First-principles data

NaCrSi$_2$O$_6$ pyroxene by r²SCAN+U -> mean atomic volume 11 A^3/atom; vs experiment: volume = 10.50 Å³/atom (297 K, diffraction)
Cu2BeGeTe4 (I-42m) by r²SCAN+rVV10 -> mean atomic volume 25 A^3/atom
L12 Ti3Al (Pm-3m) by r²SCAN -> mean atomic volume 17 A^3/atom; vs experiment: Ti3Al (P63/mmc): volume = 16.72 Å³/atom (300 K, diffraction)
Ag3TeSe (R32) by r²SCAN -> mean atomic volume 24 A^3/atom
Rb$_2$SiAs$_2$ (Ibam) by r²SCAN -> mean atomic volume 32 A^3/atom
ScTa$_3$N$_4$ (Pm$\bar{3}$m) by r²SCAN -> mean atomic volume 11 A^3/atom
MgBe$_2$N$_2$ (P$\bar{3}$m1) by r²SCAN -> mean atomic volume 8 A^3/atom; vs experiment: volume = 7.70 Å³/atom (diffraction)
Sm$_2$AlGe$_6$ (C2/m) by r²SCAN -> mean atomic volume 21 A^3/atom
Ti$_3$SnO (Cmcm) by r²SCAN+rVV10 -> mean atomic volume 15 A^3/atom
ZrO2 (P42/nmc) by r²SCAN -> mean atomic volume 11 A^3/atom; vs experiment: volume = 11.13 Å³/atom (diffraction)
Fe$_6$Ga (R$\bar{3}$m) by r²SCAN+rVV10 -> mean atomic volume 12 A^3/atom
TaMnCo$_4$ (F$\bar{4}$3m) by r²SCAN -> mean atomic volume 12 A^3/atom
AgZnInSe$_3$ (Cm) by r²SCAN+rVV10 -> mean atomic volume 26 A^3/atom
ilmenite cobalt titanate by r²SCAN+rVV10 -> mean atomic volume 10 A^3/atom; vs experiment: volume = 10.27 Å³/atom (diffraction)
Dy$_2$Ni$_2$Sn (P4/mbm) by r²SCAN -> mean atomic volume 19 A^3/atom
Cd5SeS4 (R3m) by r²SCAN -> mean atomic volume 26 A^3/atom
SiSeS (P2$_1$/c) by r²SCAN+rVV10 -> mean atomic volume 25 A^3/atom
Sr$_2$BiVO$_6$ (Cmc2$_1$) by r²SCAN -> mean atomic volume 17 A^3/atom
TaWN (P4/nmm) by r²SCAN+rVV10 -> mean atomic volume 12 A^3/atom
PuNbO$_4$ (C2/c) by r²SCAN -> mean atomic volume 13 A^3/atom
CdMnSnO$_4$ (Imma) by r²SCAN+U -> mean atomic volume 13 A^3/atom
Hf$_2$ZrN$_4$ (C2/m) by r²SCAN -> mean atomic volume 13 A^3/atom
Cu$_2$CdSnTe$_2$Se$_2$ (C2) by HSE -> mean atomic volume 28 A^3/atom
Pt$_2$ZnGa (Fm$\bar{3}$m) by r²SCAN+rVV10 -> mean atomic volume 14 A^3/atom